Computed values

NaCdP (P4/nmm, No. 129) was studied in DFT-PBEsol, where its elastic stiffness c33 equals 73.83 GPa, its elastic stiffness c44 equals 17.83 GPa, its Hill-averaged Poisson ratio equals 0.288, its longitudinal sound velocity vl (polycrystalline) equals 4.045 km s⁻¹, its polycrystalline transverse sound velocity equals 2.208 km s⁻¹ and its elastic-constant Debye temperature TD equals 262.8 K.
Within DFT-HSE06, Ga2InB2P5 (Cm) is found to have a min. optical phonon freq. at Γ (imag. as negative) of 71.76 cm⁻¹.
Within r2SCAN+D3(BJ), NbS2 (R-3m) (at 1.5 GPa) (remark: without LO-TO splitting) is found to have an ω_max(Γ) of 407 cm⁻¹. As measured, NbS2 (3-layer polytype, R3m) at ambient pressure has a highest zone-centre phonon of 450 cm⁻¹ (Raman spectroscopy).
ScZrNiZn (P4mm, No. 99) was studied in PET-OMat-S (machine-learned potential), where its highest Γ-point phonon frequency of the simulation cell equals 245.5 cm⁻¹.
TiVC (P21/m) was studied in DFT-PBEsol (remark: without LO-TO splitting), where its ω_max(Γ) equals 704 cm⁻¹.
titanium orthosilicate (P2/c, No. 13) was studied in r2SCAN+rVV10, where its harmonic mean of the directional hole effective masses equals 1.597 m0.
Pb2CdS2Se (P-3m1) (at 1 GPa) was studied in HSE12s, where its theoretical lowest direct bandgap equals 1.236 eV.
antiperovskite Y3AlC was studied in HSEsol (remark: doubtful: differences from other cells or methods may come from unequal k-meshes, smearings or other settings), where its min. optical phonon freq. at Γ (imag. as negative) equals 112.6 cm⁻¹.
Within DFT-r2SCAN, barium metaniobate (P4/mmm, No. 123) is found to have a theoretical band gap Eg of 1.98 eV. As measured, BaNb2O6 (C2221) has a band gap of 3.77 eV (powder, diffuse reflectance).
Au4AgIn (C2/m) (+1.6% uniaxial strain along [001]) was studied in optB86b-vdW, where its theoretical band gap Eg equals 0.00 eV.
Within DFT-r2SCAN, wurtzite indium phosphide (P63mc, No. 186) (-0.8% (11-20) biaxial strain) is found to have a strain perpendicular to the (11-20) plane of 0.588 %.
Within DFT (LDA), strontium iodide (P-62m, No. 189) is found to have a formation energy of -2.08 eV/atom. Measurements on SrI2 (Pbca) find a formation enthalpy of -570 kJ/mol (298 K).